DFT results

half-Heusler MnPtSn (F-43m) by RPBE → lattice constant a 6.279 Å [expt.: a = 6.25 Å (cubic half-Heusler, 300 K, powder XRD)]